First-principles data

Sc₄Fe₇Ge₆ (Im3̄m, No. 229) by GGA-PBE -> largest atomic spin magnetic moment 1.690 Bohr magnetons
MnCl₂ (P3̄m1, No. 164) by r²SCAN+rVV10 (remark: not the ground state) -> largest atomic spin magnetic moment 4.475 Bohr magnetons
Na2FeO3 (Cmc21), +0.5% biaxial strain in the (001) plane by LDA+U -> largest atomic spin magnetic moment 3.205 Bohr magnetons, ΔE vs. the undeformed cell 0.230 meV/atom, mean in-plane stress σ∥ (positive = tensile) 0.561 GPa
CoF₂ (P4₂/mnm, No. 136), -1.2% biaxial strain in the (001) plane by PBE+U -> largest atomic spin magnetic moment 2.800 Bohr magnetons [measured: unstrained CoF2 (P42/mnm): ordered moment = 2.57 μB (for Co, at a low temperature)]
FeGa₂Te₄ (P4̄2m, No. 111), at 3 GPa by GGA-PBE -> largest atomic spin magnetic moment 3.004 Bohr magnetons
HfVSe4 (P4/mmm) by PBE+rVV10L -> largest atomic spin magnetic moment 1.918 Bohr magnetons
rutile NiF₂ by PBEsol+U -> largest atomic spin magnetic moment 1.822 Bohr magnetons [measured: ordered moment = 1.99 μB (rutile, powder, for Ni, neutron diffraction)]
EuNi₂Ge₂ (I4/mmm, No. 139), -1.5% uniaxial strain along [110], other dimensions held by GGA-PBE -> largest atomic spin magnetic moment 6.445 Bohr magnetons, ΔE vs. the undeformed cell 1.919 meV/atom, uniaxial tensile stress (negative in compression) -2.159 GPa
MgV₂F₈ (I4/mmm, No. 139) by r2SCAN meta-GGA -> largest atomic spin magnetic moment 1.900 Bohr magnetons
Mn₂CoNi (Fm3̄m, No. 225), at 6 GPa by GGA-PBEsol -> largest atomic spin magnetic moment 3.097 Bohr magnetons
EuCu4Ga8 (Fmmm) by PBE+U -> largest atomic spin magnetic moment 6.700 Bohr magnetons
Rb₃AgMnO₄ (C2/c, No. 15) by r2SCAN meta-GGA -> largest atomic spin magnetic moment 3.610 Bohr magnetons
GdTlVO₄ (Pnma, No. 62) by PBE+U -> largest atomic spin magnetic moment 6.850 Bohr magnetons
Na₃LiFe₄S₈ (P1, No. 1) by GGA-PBE -> largest atomic spin magnetic moment 3.009 Bohr magnetons
RbK₂Ni₃F₉ (P6₃/mmc, No. 194) by PBE+U -> largest atomic spin magnetic moment 1.830 Bohr magnetons
KZnVF₆ (Imma, No. 74) by PBE+U -> largest atomic spin magnetic moment 1.900 Bohr magnetons